First-principles data

| compound | symmetry | system | method | remark | result | experimental value |
|---|---|---|---|---|---|---|
| calcium hafnium tantalum nitride (Ca3Hf2TaN6) | C2/m | (100) surface plane, film thickness 6.9 Å | DFT (PBEsol) | - | density of states within about 0.2 eV of the Fermi energy 0.216 states/eV per atom | - |
| SrMg3La2 intermetallic | P4/mmm | - | HSE06 hybrid DFT | - | density of states within about 0.2 eV of the Fermi energy 0.717 states/eV per atom | - |
| vanadium platinum nitride (V3PtN) | C2/m | - | BEEF-vdW | - | density of states within about 0.2 eV of the Fermi energy 0.872 states/eV per atom | - |
| VCo3Ga2 | P4/mmm | - | DFT (PBEsol) | - | density of states within about 0.2 eV of the Fermi energy 0.731 states/eV per atom; polycrystalline shear modulus in the Voigt-Reuss-Hill approximation 95.31 GPa; E_VRH 249.2 GPa; C11 328.2 GPa; C12 139.3 GPa; C13 181.8 GPa | - |
| LaIrSbO (100) | P4/nmm | film thickness 10.5 Å | r2SCAN meta-GGA | - | density of states within about 0.2 eV of the Fermi energy 0.279 states/eV per atom | - |
| ZrNbCAs (11-20) | P-3m1 | film thickness 8.4 Å | BEEF-vdW | - | density of states within about 0.2 eV of the Fermi energy 0.362 states/eV per atom | - |
| NiCuSn6 | R-3 | (11-20) surface, 9.3 Å film | DFT (PBEsol) | doubtful | density of states within about 0.2 eV of the Fermi energy 0.372 states/eV per atom | - |
| TmMn2Ge2 | I4/mmm | - | MS-PBEl | - | density of states within about 0.2 eV of the Fermi energy 1.071 states/eV per atom; spin polarization ratio near the Fermi energy -72.04 %; largest on-site spin moment 2.500 μB | ordered moment 6.63 μB (polycrystal, for Tm, 2 K, neutron powder diffraction) |
| BaRhCu2 intermetallic | R3m | (11-20) surface plane, film thickness 6.4 Å | HSE06 hybrid DFT | - | density of states within about 0.2 eV of the Fermi energy 0.378 states/eV per atom | - |
| FeCoNi2 intermetallic | P-3m1 | (11-20) surface plane, film thickness 6.2 Å | EV93 | - | density of states within about 0.2 eV of the Fermi energy 1.107 states/eV per atom; spin polarization ratio near the Fermi energy -71.74 %; largest on-site spin moment 3.035 μB | - |
| SrZrPt2 intermetallic | - | thin film exposing the (110) face, ≈10-Å-thick layer, indices in the ordered crystal's lattice basis | TASK | - | density of states within about 0.2 eV of the Fermi energy 0.509 states/eV per atom | - |
| MgPtIn | I4mm | (100) surface, 8.7 Å film | DFT-LDA | - | density of states within about 0.2 eV of the Fermi energy 0.361 states/eV per atom | - |
| LaNiRuGe2 | I-4m2 | (100) surface, 8.1 Å film | DFT-LDA | doubtful: the cells may differ in a second way, such as a distortion that only some of them made, so their differences needn't come from the stated change | density of states within about 0.2 eV of the Fermi energy 0.602 states/eV per atom | - |
| Au3In5Sn | Imm2 | (010) surface, 13.9 Å film | DFT (PBEsol) | - | density of states within about 0.2 eV of the Fermi energy 0.393 states/eV per atom | - |
| Hf2VS4Se2 | C2/m | two-dimensional structure, 2 layers thick | r2SCAN+D3(BJ) | - | density of states within about 0.2 eV of the Fermi energy 0.178 states/eV per atom; spin polarization ratio near the Fermi energy 82.28 %; largest on-site spin moment 1.162 μB | - |
| LaSc2Al3 intermetallic | P4/mmm | - | DFT-LDA | - | density of states within about 0.2 eV of the Fermi energy 0.539 states/eV per atom | - |
| vanadium germanide (V5Ge) | Cmmm | - | r2SCAN meta-GGA | - | density of states within about 0.2 eV of the Fermi energy 0.827 states/eV per atom | - |
| Pt5Al | P4/mmm | (110) surface, 7.9 Å film | DFT (PBEsol) | doubtful | density of states within about 0.2 eV of the Fermi energy 0.990 states/eV per atom | - |
| HfAu5Zn4 intermetallic | P4/mmm | - | HSE12 | - | density of states within about 0.2 eV of the Fermi energy 0.281 states/eV per atom | - |
| TiIr intermetallic | - | thin film exposing the (010) face, ~8 Å slab cut parallel to {110} of the tetragonal parent structure, with Ni occupying the outermost Ir sites | HSE06 hybrid DFT | - | density of states within about 0.2 eV of the Fermi energy 0.950 states/eV per atom | - |
| TaPt intermetallic | Pmma | (001) surface plane, film thickness 14.9 Å | r2SCAN+SOC | - | density of states within about 0.2 eV of the Fermi energy 0.794 states/eV per atom | - |
| Ag2CuZn3 intermetallic | Cmmm | (010) surface plane, film thickness 6.3 Å | HSE06 hybrid DFT | - | density of states within about 0.2 eV of the Fermi energy 0.359 states/eV per atom | - |
| Ti4MoC4 | I4/m | (001) surface, 6.5 Å film | DFT (PBEsol) | - | density of states within about 0.2 eV of the Fermi energy 0.410 states/eV per atom | - |
| SrMgLaIn intermetallic | - | thin film exposing the (110) face, ca. 14 Å thick | r2SCAN meta-GGA | - | density of states within about 0.2 eV of the Fermi energy 0.840 states/eV per atom | - |
| copper bismuth oxide (CuBiO3) | Pnma | (100) surface plane, film thickness 9.9 Å | HISS | - | density of states within about 0.2 eV of the Fermi energy 0.232 states/eV per atom | - |
| MgLaAgIn intermetallic | F-43m | (110) surface plane, film thickness 7.7 Å | r2SCAN meta-GGA | - | density of states within about 0.2 eV of the Fermi energy 0.500 states/eV per atom | - |
| hexagonal Laves phase LuRe2 (10-10) | - | film thickness 4.6 Å | HSE06 hybrid DFT | - | density of states within about 0.2 eV of the Fermi energy 0.641 states/eV per atom | - |
| PtPd2Au | C2/m | (11-20) surface, 8.3 Å film | vdW-DF2 | - | density of states within about 0.2 eV of the Fermi energy 1.628 states/eV per atom | - |
| LaSc2Ni | P4/mmm | (110) surface, 6.9 Å film | DFT (PBEsol) | - | density of states within about 0.2 eV of the Fermi energy 1.708 states/eV per atom | - |
| AuCuZn2 intermetallic | Pmmn | (100) surface plane, film thickness 6.6 Å | DFT (PBEsol) | doubtful | density of states within about 0.2 eV of the Fermi energy 0.379 states/eV per atom | - |
| Fe2CoPt2Ni intermetallic | P4mm | (110) surface plane, film thickness 3.7 Å | HSE06 hybrid DFT | - | density of states within about 0.2 eV of the Fermi energy 0.204 states/eV per atom; spin polarization ratio near the Fermi energy -3.29 %; largest on-site spin moment 3.527 μB | - |
| rhodium silver fluoride (RhAg2F8) | C2/m | (100) surface plane, film thickness 9.6 Å | HSE06 hybrid DFT | - | density of states within about 0.2 eV of the Fermi energy 0.191 states/eV per atom; spin polarization ratio near the Fermi energy -100 %; largest on-site spin moment 0.980 μB | - |